Computed values

PBE gives SnHfO$_4$ (P2$_1$/m) a volume per atom of 11.9 Å3/atom.
r2SCAN predicts that V2Bi2Ga2O9 (Pbam) has a net magnetization of 0.00 μB/atom.
PBEsol gives γ-lithium phosphate (-1% (001) biaxial strain) an a-axis length of 10.37 Å, a b lattice parameter of 6.043 Å, a cell parameter along the c axis of 4.955 Å, a density ρ of 2.477 g/cc, a nearest-neighbor distance averaged over all atoms of 1.687 Å and a shortest O–neighbor distance in the first coordination shell of 1.547 Å. Experimentally, Li3PO4 (Pnma) has a = 10.483, b = 6.129, c = 4.926 Å (diffraction, on the paper's own axes). Experimentally, unstrained Li3PO4 (orthorhombic (S1_2), Pnma) has a density of 2.45 g/cm³.
LDA gives monoclinic nickel diphosphide a volume per atom of 13.8 Å3/atom. In experiments on it, the volume is 14.50 Å³/atom (diffraction).
PBE predicts that ordered Ga$_{0.8}$Al$_{0.2}$N (C2/m) (remark: doubtful) has a harmonic average of the effective mass of holes over crystal directions of 0.690 m_e.
LDA predicts that TiSiS4 (P-4m2) has a B$_0$ of 36 GPa.
PBEsol predicts that Be$_3$CdTe$_4$ (P$\bar{4}$3m) has a B$_0$ of 55 GPa.
LDA predicts that sodium ferrate(V) (Pmn2$_1$) (+1.6% (001) biaxial strain) has a volume per atom of 12.1 Å3/atom.
vdW-DF2 gives NbRuBa$_2$O$_6$ (P4/mmm) (-1.5% (110) biaxial strain) a net magnetization of 0.11 μB/atom.
vdW-DF-cx predicts that Hg$_2$Pb$_3$Se$_5$ (C2/m) has a formation enthalpy of -0.45 eV per atom.
PBEsol gives Ni$_2$CoFeB$_2$ (Fmm2) an a-axis length of 4.160 Å, a b lattice parameter of 7.038 Å, a cell parameter along the c axis of 6.972 Å, a density ρ of 8.258 g/cc, a nearest-neighbor distance averaged over all atoms of 2.105 Å and a shortest Co–neighbor distance in the first coordination shell of 2.122 Å.
SCAN predicts that SnPtY (F$\bar{4}$3m) has a density of states within about 0.2 eV of the Fermi energy of 0.940 states/eV per atom and a ⟨v$_F$⟩ of 3.464 10⁵ m/s.
PW91 gives CsCl-type IrGa (Pm-3m) (on the lattice of IrAl) (remark: doubtful: differences from other cells or methods may come from unequal k-meshes, smearings or other settings) a B$_0$ of 296 GPa.
PBE predicts that ZrGa2-type Al$_2$Ti (uniaxially strained by +1% along [010]) has a density of states within about 0.2 eV of the Fermi energy of 0.443 states/eV per atom, a total energy per atom referenced to zero strain of 0.829 meV per atom and a uniaxial normal stress (compression negative) of 1.785 GPa.
HSE06 gives WMg$_2$GeO$_6$ (R3) a calculated minimum direct energy gap of 2.810 eV.
PBE gives ordered W$_{0.125}$Mo$_{0.875}$N (P2/m) (+0.5% (100) biaxial strain) a maximum distance from Mo to its first-shell neighbors of 2.200 Å and a strain along the (100) plane normal of -0.359 %.
r2SCAN predicts that HfNbSr$_2$O$_6$ (P4/mmm) (at a pressure of 8 GPa) has a density of states within about 0.2 eV of the Fermi energy of 0.225 states/eV per atom.
HSE06@PBE predicts that MgCa$_3$F$_8$ (Cmmm) (-1% (010) biaxial strain) has a calculated bandgap of 8.69 eV.
PBEsol predicts that CoMnSe (F$\bar{4}$3m) has a volume per atom of 14.1 Å3/atom.
PBE gives ZrNiLi$_2$O$_4$ (C2/m) a formation enthalpy of -2.20 eV per atom.
PBEsol predicts that HfSi$_2$N$_4$ (Pm) has a ⟨d$_{NN}$⟩ (Hf site, 4-fold coordination) of 2.007 Å.
PET-OMat-S (machine-learned potential) gives Al$_3$Mn (Pm$\bar{3}$m) a v$_L$ (polycrystal) of 6.913 km s⁻¹, a transverse acoustic velocity v$_T$ in polycrystalline form of 3.940 km s⁻¹ and an elastic-constant Debye temperature T$_D$ of 535.0 K.
PET-OMat-S+D3(BJ) (machine-learned potential) gives wurtzite magnesium telluride (P6$_3$mc) (wurtzite starting geometry) a volume per atom of 33.0 Å3/atom. In experiments on it, the volume is 33.00 Å³/atom (diffraction).
PET-OMat-S (machine-learned potential) gives ordered Cd$_{0.5}$Hg$_{0.5}$S$_{0.5}$Te$_{0.5}$ (P3m1) ((0001) biaxial strain, ε$_∥$ = +2%, ε$_⊥$ = 0) a wavenumber of the lowest-lying optical phonon at the Brillouin zone centre (negative if imaginary) of 19.95 cm^-1.
GW (G₀W₀@PBE) predicts that 2H-copper indium oxide (+3.6% (0001) biaxial strain) has a calculated bandgap of 1.20 eV.
WC predicts that ordered Sc$_{0.5}$Al$_{0.5}$N (P4/mmm) has a calculated minimum direct energy gap of 0.619 eV.
PBEsol predicts that willemite-II Si3N4 (I-43d) (-2% biaxial strain in the (001) plane) has a density ρ of 3.526 g/cc, a nearest-neighbor distance averaged over all atoms of 1.736 Å, a shortest N–neighbor distance in the first coordination shell of 1.735 Å, a maximum distance from N to its first-shell neighbors of 1.741 Å and a strain along the (001) plane normal of 2.238 %. Experimentally, unstrained Si3N4 (phase not stated) has a density of 3.18 g/cm³ (whiskers).
LDA gives cesium tetraiodomercurate (P2$_1$) (remark: doubtful) a harmonic average of the effective mass of holes over crystal directions of 0.497 m_e.
PBE gives Cu$_5$Pd (C2/m) a density of states within about 0.2 eV of the Fermi energy of 0.307 states/eV per atom.
PBEsol predicts that Al$_3$NiPt (P3m1) (-1.5% (11$\bar{2}$0) biaxial strain) has an a-axis length of 4.074 Å, a cell parameter along the c axis of 4.964 Å, a density ρ of 7.688 g/cc, a nearest-neighbor distance averaged over all atoms of 2.435 Å, a shortest Pt–neighbor distance in the first coordination shell of 2.463 Å and a maximum distance from Pt to its first-shell neighbors of 2.828 Å.
PBE+D3(BJ) gives cubic perovskite HgCsF$_3$ a calculated bandgap of 0.70 eV.
PBE gives Al$_2$GaPAs$_2$ (I$\bar{4}$m2) a static ε$_r$ of 12.5.